Simulation summary

## cinnabar (HgS) (P3221)
SevenNet-l3i5+D3(BJ) (machine-learned potential) results
remark: without LO-TO splitting
highest-frequency Γ mode without LO–TO splitting: 324 1/cm
measured: highest zone-centre phonon = 342 cm⁻¹ (Raman and infrared spectroscopy)

## Ag₂Au (I4/mmm)
EAM (force field) results
remark: without LO-TO splitting
highest-frequency Γ mode without LO–TO splitting: 149 1/cm

## CuGa₃As₂Se₂ (P4̄m2), at a pressure of 1.5 GPa
PET-MAD-S 1.6 (machine-learned potential) results
remark: without LO-TO splitting
highest-frequency Γ mode without LO–TO splitting: 276 1/cm

## MgMnSi (P4/nmm)
r2SCAN+D3(BJ) results
remark: not the ground state; without LO-TO splitting
highest-frequency Γ mode without LO–TO splitting: 369 1/cm

## Cu₃AuSn₂ (P3̄m1)
PET-OMat-S (machine-learned potential) results
remark: without LO-TO splitting
highest-frequency Γ mode without LO–TO splitting: 165 1/cm

## Ru (Pm3̄n)
DFT (r2SCAN) results
remark: without LO-TO splitting
highest-frequency Γ mode without LO–TO splitting: 324 1/cm

## TaNi (P4/nmm)
DFT (r2SCAN) results
remark: without LO-TO splitting
highest-frequency Γ mode without LO–TO splitting: 226 1/cm

## RbK₂H₃ (Immm)
DFT (PBEsol) results
remark: without LO-TO splitting
highest-frequency Γ mode without LO–TO splitting: 871 1/cm